Computed values

Compound; Symmetry; Case; Functional; Remark; Result; expt.
Y₂CaTe₃Se; Pm; -; PW91; doubtful: it includes the strain energy of another functional's geometry; ΔH_mix relative to CaY₂Te₄ (P2/m) and CaY₂Se₄ (P2/m) 7.917 meV per atom; -
MgZn4O5; I-4; neutral Zn vacancy, 30-atom cell, from the pure elements; MACE-MPA-0 (machine-learned potential); -; E_form 4.49 eV; -
Mo2S3Se; Cm; sheet, 2 layers; HSE06@PBE; -; theoretical minimum direct energy gap 1.817 eV; -
SnSiO4; I-4; F substituting for O, 12.5% F; PBEsol; doubtful; largest on-site spin moment 0.138 μB; -
marcasite-type iron diselenide; Pnnm; I_Se defect, 1 in 16; PBEsol; -; substitutional energy 1.53 eV; -
MoCrN₂; P6₃/mmc; Ti_Mo defect, 12.5% Ti; PBEsol; -; electronic density of states near the Fermi level (within about 0.4 eV) 0.576 states/eV per atom; -
YRh2Ge2; I4/mmm; -; r2SCAN; -; electronic density of states near the Fermi level (within about 0.4 eV) 0.458 states/eV per atom; -
NiAl6; R-3m; (11-20) surface, 7.1 Å film; r2SCAN; -; vacuum work function 4.21 eV; -
TaVC₂; R3̄m; -; PBE; -; "electronic density of states near the Fermi level (within about 0.2 eV) 0.416 states/eV per atom; average Fermi velocity 4.843 10⁵ m/s"; -
SiGe₃; P4̄m2; -; GFN1-xTB (tight binding); -; "highest zone-center phonon frequency of the computed cell 317.3 cm-1; mixing energy relative to Si and Ge in the Fd3̄m structure -34.92 meV per atom"; -
ZrPtS4; Imma; -; rev-vdW-DF2; -; electron effective mass m* 0.40 m₀; -
InSbSeTe2; R3m; sheet, 3 layers; PBE+D3(BJ); -; cleaving energy 0.43 J m-2; -
Ta2VN3; P-6; -; r2SCAN; -; cell volume per atom 10.7 Å3/atom; -
TaPbSi₂C₂Ge₂; P2; -; PET-MAD-S 1.6 (machine-learned potential); -; cell volume per atom 18.1 Å3/atom; -
ZrCuSiAs; P4/nmm; -; PET-MAD-S 1.6 (machine-learned potential); -; enthalpy of formation -0.68 eV atom⁻¹; -
orthorhombic perovskite SZO; Pnma; -; PBEsol; -; cell volume per atom 13.7 Å3/atom; volume 13.79 Å³/atom (diffraction)